Calculated properties

| formula | space group | system | theory | remark | result | measured |
|---|---|---|---|---|---|---|
| ordered Cd₀.₄Hg₀.₄Zn₀.₂S | Imm2 | - | DFT (r2SCAN) | without LO-TO splitting | highest-frequency Γ mode without LO–TO splitting 297 cm-1 | - |
| Ni₃Pb | Pm-3m | same cell size and shape as Pt₃Pb | DFT (PBEsol) | - | calculated band-gap energy 0.00 eV | - |
| AlN | Fm-3m | -1.2% biaxial strain in the (001) plane | DFT (r2SCAN) | without LO-TO splitting | highest-frequency Γ mode without LO–TO splitting 526 cm-1 | AlN (F-43m): highest zone-centre phonon = 646 cm⁻¹ (film, infrared spectroscopic ellipsometry) |
| ordered Ba₃In₀.₅Ga₀.₅O₅ | I-42m | +1.5% equibiaxial strain in (001) | DFT (r2SCAN) | - | volume per atom 18.0 Å³ per atom | - |
| In4O5Te | C2/m | - | DFT (r2SCAN) | without LO-TO splitting | highest-frequency Γ mode without LO–TO splitting 716 cm-1 | - |
| AlB₃N₄ | P-43m | uniaxial strain ∥ [110]: -1% | DFT (r2SCAN) | - | strain energy 1.494 meV/atom; applied uniaxial stress (σ > 0 for tension) -6.459 GPa | - |
| BaCF | C2/m | - | WC | doubtful: it includes the strain energy of another functional's geometry | E_f -1.87 eV per atom | - |
| CuInTe₂ | R3m | - | r2SCAN+D3(BJ) | - | mean density of states in a window of roughly ±0.2 eV centred on E_F 0.087 states/eV per atom; relative total energy (I-42d phase taken as zero) 50.70 meV/atom | - |
| LiYRhSb | F-43m | on the lattice of LiScRhSb | DFT (LDA) | - | calculated band-gap energy 1.15 eV | - |
| Hf₃Au₆Zn₂Ga | Immm | - | OFR2 | - | calculated band-gap energy 0.00 eV | - |
| Zr2S3Te | P3m1 | -0.5% biaxial strain in the (0001) plane | DFT (LDA) | - | calculated band-gap energy 0.00 eV | - |
| Ba2PtSi | R3m | - | AM05 | - | volume per atom 35.9 Å³ per atom | - |
| Mg₃Ga | I4/mmm | - | DFT (r2SCAN) | - | E_f -0.06 eV per atom | - |
| Pt2Mo-type MoNi₂ | - | - | hybrid DFT (HSE06) | - | volume per atom 11.9 Å³ per atom | - |
| MgSiO₃ | Pmma | - | r2SCAN+D3(BJ) | - | E_f -3.04 eV per atom | MgSiO3 (orthoenstatite, Pbca): formation enthalpy = -1546 kJ/mol (298 K) |
| InAg2Sb | Pmmm | - | DFT (PBEsol) | - | softest optical mode frequency at q = 0 (negative if unstable) -40.53 cm-1 | - |